{"compound": "Mg₃Pb₃S₄Se₂", "space_group": "C2", "system": "neutral vacancy on the Mg sublattice (V_Mg) (next to 2 S and 2 Se), 36 atoms per supercell", "method": "HSE06", "calculated widest gap in the density of states around E_F [eV]": 1.462, "calculated HOMO-LUMO gap [eV]": 0.195}
{"compound": "PbCdZn₂Se₄", "space_group": "I4̄", "system": "Pb-site Ag (Ag_Pb), substitution level 1/4", "method": "HSE06", "calculated widest gap in the density of states around E_F [eV]": 1.448, "calculated HOMO-LUMO gap [eV]": 0.000}
{"compound": "BeCdHgTe3", "space_group": "Cm", "system": "neutral Hg vacancy, 36-atom cell", "method": "HSE06", "calculated widest gap in the density of states around E_F [eV]": 1.440, "calculated HOMO-LUMO gap [eV]": 0.000}
{"compound": "thallium oxychloride", "system": "Cl-site S (S_Cl) in a sheet, substitution level 1/8", "method": "HSE06", "calculated widest gap in the density of states around E_F [eV]": 1.771, "calculated HOMO-LUMO gap [eV]": 1.771, "net spin magnetic moment per cell [μ_B]": 1, "largest local magnetic moment (spin contribution) [μ_B]": 0.784}
{"compound": "In₇P₃As₄", "space_group": "Imm2", "system": "neutral vacancy on the In sublattice (V_In) (site 4 of 4), 28 atoms per supercell", "method": "HSE06", "calculated widest gap in the density of states around E_F [eV]": 0.394, "calculated HOMO-LUMO gap [eV]": 0.000}
{"compound": "Sr₂MoO₅", "space_group": "C2/m", "method": "HSE06", "calculated widest gap in the density of states around E_F [eV]": 3.808, "calculated HOMO-LUMO gap [eV]": 3.808}
{"compound": "SrRuFeO₆", "space_group": "P312", "system": "Fe-site Os (Os_Fe), substitution level 1/6", "method": "HSEsol", "calculated widest gap in the density of states around E_F [eV]": 0.249, "calculated HOMO-LUMO gap [eV]": 0.138, "net spin magnetic moment per cell [μ_B]": 22, "largest local magnetic moment (spin contribution) [μ_B]": 2.759}
{"compound": "In₂PbBr₆", "space_group": "R3", "system": "In-site Hg (Hg_In) (site 1 of 2), substitution level 1/8", "method": "LDA", "calculated widest gap in the density of states around E_F [eV]": 1.553, "calculated HOMO-LUMO gap [eV]": 0.000}
{"compound": "Ga₅AlP₅Sb", "space_group": "Pmm2", "method": "r²SCAN", "calculated widest gap in the density of states around E_F [eV]": 1.084, "calculated HOMO-LUMO gap [eV]": 1.084}
{"compound": "SiO2", "space_group": "P-1", "system": "Mg substituting for Si (site 2 of 2), 1 in 12", "method": "LAK", "calculated widest gap in the density of states around E_F [eV]": 4.810, "calculated HOMO-LUMO gap [eV]": 0.384, "measured": "undoped SiO2 (phase not stated): band gap 9.0 eV (300 K)"}
{"compound": "CsFeS₂O₈", "space_group": "P3̄", "method": "DD-RSH-CAM", "remark": "not the ground state", "calculated widest gap in the density of states around E_F [eV]": 6.912, "calculated HOMO-LUMO gap [eV]": 6.912, "largest local magnetic moment (spin contribution) [μ_B]": 4.532}
{"compound": "Ba2F2BrI", "space_group": "P4mm", "method": "PBEsol", "calculated widest gap in the density of states around E_F [eV]": 4.164, "calculated HOMO-LUMO gap [eV]": 4.164}
{"compound": "Cd4Hg3S6Se", "space_group": "R3m", "method": "HSE06", "calculated widest gap in the density of states around E_F [eV]": 0.681, "calculated HOMO-LUMO gap [eV]": 0.681}
{"compound": "KBaVF₆", "space_group": "P3m1", "system": "neutral interstitial K (Kᵢ), 27 atoms per supercell", "method": "HISS", "remark": "doubtful", "calculated widest gap in the density of states around E_F [eV]": 3.418}
{"compound": "orthorhombic magnesium germanium nitride", "method": "rSCAN", "calculated widest gap in the density of states around E_F [eV]": 3.418, "calculated HOMO-LUMO gap [eV]": 3.418, "measured": "MgGeN2 (Pna21): band gap 4.28 eV (film, optical transmittance)"}
{"compound": "spinel GeCu₂O₄", "space_group": "I4₁/amd", "system": "Cu-site Al (Al_Cu), substitution level 1/8", "method": "revPBE0", "remark": "doubtful: the cell isn't fully relaxed", "calculated widest gap in the density of states around E_F [eV]": 2.499, "calculated HOMO-LUMO gap [eV]": 0.000, "net spin magnetic moment per cell [μ_B]": 0.250, "largest local magnetic moment (spin contribution) [μ_B]": 0.773}
{"compound": "KNa₂ScBr₆", "space_group": "R3", "system": "Sc-site Ti (Ti_Sc), substitution level 1/4", "method": "r2SCAN+D3(BJ)-ATM", "remark": "doubtful", "calculated widest gap in the density of states around E_F [eV]": 1.925}
{"compound": "CdAt2", "system": "neutral Cd vacancy in a sheet, 36-atom cell", "method": "PBEsol", "remark": "doubtful: the moment doesn't fit the electron count, so bands are partly filled on this k-mesh", "calculated widest gap in the density of states around E_F [eV]": 1.853, "calculated HOMO-LUMO gap [eV]": 0.000}
{"compound": "Na₂YBiTe₄", "space_group": "P2/m", "system": "Bi-site Pb (Pb_Bi), substitution level 1/4", "method": "MS0", "calculated widest gap in the density of states around E_F [eV]": 1.497, "calculated HOMO-LUMO gap [eV]": 0.000}
{"compound": "tetragonal germanium dioxide", "method": "HSE06", "calculated widest gap in the density of states around E_F [eV]": 3.777, "calculated HOMO-LUMO gap [eV]": 3.777, "measured": "band gap 4.68 eV (rutile)"}
{"compound": "orthorhombic AgCNS", "space_group": "Pnnm", "system": "Co substituting for Ag, 1 in 8", "method": "HSE06", "calculated widest gap in the density of states around E_F [eV]": 2.174, "calculated HOMO-LUMO gap [eV]": 2.174, "net spin magnetic moment per cell [μ_B]": 2, "largest local magnetic moment (spin contribution) [μ_B]": 1.800, "measured": "AgCNS (C2/c): band gap 3.4 eV (powder, nanostructure, diffuse reflectance)"}
{"compound": "CuAlSnSe₄", "space_group": "I4̄", "system": "Sn-site Ge (Ge_Sn), substitution level 1/5", "method": "PBEsol", "calculated widest gap in the density of states around E_F [eV]": 0.543, "calculated HOMO-LUMO gap [eV]": 0.543, "measured": "undoped CuAlSnSe4 (tetragonal): band gap 1.9 eV"}
{"compound": "UPbO₄", "space_group": "Pbcm", "method": "LDA+U", "calculated widest gap in the density of states around E_F [eV]": 2.263, "calculated HOMO-LUMO gap [eV]": 2.263}
{"compound": "Hf₄ZrSSe₉", "space_group": "P3m1", "method": "r2SCANh", "calculated widest gap in the density of states around E_F [eV]": 1.268, "calculated HOMO-LUMO gap [eV]": 1.268}
{"compound": "Sc₅CuS₈", "space_group": "F4̄3m", "system": "neutral Cu antisite on the S site (Cu_S) (next to 1 Cu and 3 Sc), 28 atoms per supercell", "method": "BEEF-vdW", "calculated widest gap in the density of states around E_F [eV]": 1.261, "calculated HOMO-LUMO gap [eV]": 0.000}
{"compound": "In₇AlP₆As₂", "space_group": "R3m", "system": "neutral vacancy on the In sublattice (V_In) (site 6 of 7), 48 atoms per supercell", "method": "HSE06", "remark": "doubtful: the moment doesn't fit the electron count, so bands are partly filled on this k-mesh", "calculated widest gap in the density of states around E_F [eV]": 0.289, "calculated HOMO-LUMO gap [eV]": 0.000, "net spin magnetic moment per cell [μ_B]": 0.501, "largest local magnetic moment (spin contribution) [μ_B]": 0.107}
{"compound": "Mg3ZnO4", "space_group": "P-43m", "system": "neutral Zn-on-Mg antisite, 32-atom cell", "method": "mBJ", "calculated widest gap in the density of states around E_F [eV]": 4.334, "calculated HOMO-LUMO gap [eV]": 4.334}
{"compound": "RhBO3", "space_group": "R-3c", "method": "mBJ", "calculated widest gap in the density of states around E_F [eV]": 2.313, "calculated HOMO-LUMO gap [eV]": 2.313}
{"compound": "PbCd3S4", "space_group": "Pm", "method": "HSE06", "calculated widest gap in the density of states around E_F [eV]": 1.790, "calculated HOMO-LUMO gap [eV]": 1.790}
{"compound": "baddeleyite-type titanium dioxide", "system": "Ti-site Te (Te_Ti), substitution level 1/16", "method": "PBEsol", "calculated widest gap in the density of states around E_F [eV]": 1.412, "calculated HOMO-LUMO gap [eV]": 1.412, "measured": "undoped TiO2 (anatase, I41/amd): band gap 3.2 eV (bulk)"}
{"compound": "mercuric oxide", "space_group": "P3₂21", "system": "O-site H (H_O), with 3.7% hydrogen", "method": "HSE06+D3(BJ)", "calculated widest gap in the density of states around E_F [eV]": 2.484, "calculated HOMO-LUMO gap [eV]": 0.000, "measured": "undoped HgO (Pnma): band gap 2.19 eV (powder, photoconductivity)"}
{"compound": "tetragonal strontium titanate", "system": "Sr-site Ca (Ca_Sr), substitution level 1/8", "method": "DD-r2SCANH", "calculated widest gap in the density of states around E_F [eV]": 3.945, "calculated HOMO-LUMO gap [eV]": 3.945, "measured": "undoped SrTiO3 (perovskite, I4/mcm): band gap 3.22 eV (single crystal, 8 K, photoluminescence)"}